- C₄H₂₀MnN₂O₁₀S₂ (P1̄): r2SCAN+U+rVV10 atomic volume 8 Å³/atom [experiment: volume = 8.71 Å³/atom (296 K, diffraction)]
- YFeSb₂ (P4/nmm): r2SCAN meta-GGA Fe atomic magnetic moment μ(Fe) 3.09 μB